{"formula": "trigonal SrGaSnH", "sg": "#156", "case": "(0001) biaxial strain, ε = +1.6%", "xc": "PBEsol", "lowest optical phonon at the zone centre (negative if imaginary) [cm⁻¹]": 103.0}
{"formula": "anatase (TiO2)", "experiment": "band gap 3.15 eV (anatase)", "xc": "r2SCAN", "theoretical band gap [eV]": 2.53}
{"formula": "trigonal TaVC", "sg": "#156", "xc": "PET-MAD-S 1.6 (machine-learned potential)", "lowest optical phonon at the zone centre (negative if imaginary) [cm⁻¹]": 167.6}
{"formula": "cubic ordered K0.25Na0.75Cl", "sg": "#221", "xc": "WC", "volume [Å³/atom]": 24.9}
{"formula": "rock-salt BaTe", "sg": "#225", "case": "-0.75% [001] uniaxial strain", "experiment": "unstrained BaTe (Fm-3m): volume 42.62 Å³/atom (diffraction)", "xc": "r2SCAN", "volume [Å³/atom]": 44.0}
{"formula": "rhombohedral CuGaSe2", "sg": "#166", "experiment": "CuGaSe2 (I-42d): formation enthalpy -316.6 kJ/mol", "xc": "WC", "remark": "doubtful: it includes the strain energy of another functional's geometry", "energy of formation [eV/atom]": -0.21}
{"formula": "defect chalcopyrite CdGa2S4", "sg": "I-4", "case": "at 3 GPa", "xc": "PBEsol", "change in volume [%]": -6.135}
{"formula": "cubic HfPtSi", "sg": "#216", "xc": "PBE0@PBE", "theoretical band gap [eV]": 2.22}